Calculated properties

r2SCAN0 predicts that CH7N7O4 in No. 7 (+3.6% biaxial strain in the (001) plane, other dimensions held) has a theoretical band gap of 5.0 eV.
HSE gives Pt4AsN7 in No. 146 a theoretical band gap of 0.9 eV.
r²SCAN gives Mn3Fe3PtCo in No. 99 (+1.5% biaxial strain in the (001) plane) a theoretical band gap of 0.0 eV.
HSE predicts that PbHfSe3 in No. 38 has a theoretical band gap of 0.6 eV.
evGW0@r2SCAN predicts that orpiment (arsenic(III) sulfide) in No. 14 (-3.6% uniaxial strain along [001]) has a theoretical band gap of 2.9 eV. As measured, unstrained As2S3 (monoclinic, P21/c) has a band gap of 2.5 eV.
r²SCAN predicts that powellite (calcium molybdate) has a theoretical band gap of 3.8 eV. Experiment gives it a band gap of 3.87 eV (powder, optical band gap).
GW (G0W0@HSE06) gives B2SbAs in Cm (Cm order with 50% unlike pairs) a theoretical band gap of 1.4 eV.
sX-LDA predicts that TiFeN in No. 129 (spins up-up-down-down) has a theoretical band gap of 0.0 eV.
HSE predicts that BeHgZnS3 in No. 44 has a theoretical band gap of 2.4 eV.
DFT-LDA gives YHf2Co3 in P4/mmm a theoretical band gap of 0.0 eV.
TM predicts that Tl2CdSiS4 in No. 121 (on the lattice of Tl2CdGeS4) has a theoretical band gap of 1.2 eV.
DFT-LDA predicts that AgGaSTe in No. 160 (remark: doubtful: the gap is so narrow that the bands may be crossed or inverted) has a theoretical band gap of 0.1 eV.
BEEF-vdW predicts that ordered Ta0.5Nb0.5Pd3 in No. 187 (+2% biaxial strain in the (11-20) plane, other dimensions held) has a theoretical band gap of 0.0 eV.
r²SCAN gives Ni5Cu3In4 in No. 156 (at 12 GPa) a theoretical band gap of 0.0 eV.
r2SCAN+rVV10 predicts that ZrHfSnS6 in P3m1 has a theoretical band gap of 1.2 eV.
PBEsol+D3(BJ) predicts that CaZn in No. 221 has a theoretical band gap of 0.0 eV.
r2SCAN+rVV10 gives nickel thiophosphate (NiPS3) in No. 12 (+3% uniaxial strain along [100], other dimensions held) a theoretical band gap of 1.4 eV. Measurements on unstrained NiPS3 (C2/m) find a band gap of 1.6 eV.
r2SCAN+rVV10 gives Nb4ZrSTe9 in No. 8 a theoretical band gap of 0.0 eV.
r2SCAN+rVV10 predicts that Bi2Te3-type diindium tritelluride in No. 166 has a theoretical band gap of 0.0 eV. Experiment gives In2Te3 (F-43m) a band gap of 1.0 eV (298 K).
HSE gives HoNi3B2 in P6/mmm (remark: not the ground state) a theoretical band gap of 0.0 eV.
r²SCAN gives A15 Mo3Pt in No. 223 (+1% biaxial strain in the (001) plane) a theoretical band gap of 0.0 eV. Measurements on unstrained Mo3Pt (A15, Pm-3n) find a band gap of 0 eV (a metal, no gap).
HSEsol predicts that Ba2SnTiO6 in No. 225 has a theoretical band gap of 4.4 eV.
HSE gives cadmium sulphide (CdS) in No. 186 a theoretical band gap of 2.1 eV. As measured, CdS (cubic, F-43m) has a band gap of 2.41 eV.
HSE06+D3 predicts that ordered In0.875Ga0.125Se0.625S0.375 in No. 156 (at 1.5 GPa) has a theoretical band gap of 1.2 eV.
HSE gives NaBrF6 in No. 166 a theoretical band gap of 5.1 eV.
DFT-LDA predicts that K3TaSe4 in No. 121 has a theoretical band gap of 2.4 eV.
r2SCAN+D3(BJ)-ATM predicts that AuBiTe in No. 15 (+2.4% biaxial strain in the (001) plane) has a theoretical band gap of 0.2 eV.
HSE predicts that HfCoNiSi3 in No. 160 (+1% biaxial strain in the (0001) plane) has a theoretical band gap of 0.0 eV.
HSE06+D3(BJ) predicts that C30H36Br2N2O4 in No. 2 (at 1 GPa) has a theoretical band gap of 2.3 eV.
rVV10 gives hexagonal molybdenum ditelluride (+4.5% shear strain between [1-100] and [0001]) a theoretical band gap of 0.7 eV. When unstrained MoTe2 (2H, P63/mmc) is measured, the band gap is 1.0 eV (indirect, bulk).
HSE gives TiMo4Cu in No. 216 a theoretical band gap of 0.0 eV.
HSE predicts that AgGaSe2O8 in No. 12 (+3.6% uniaxial strain along [001], other dimensions held) has a theoretical band gap of 3.5 eV.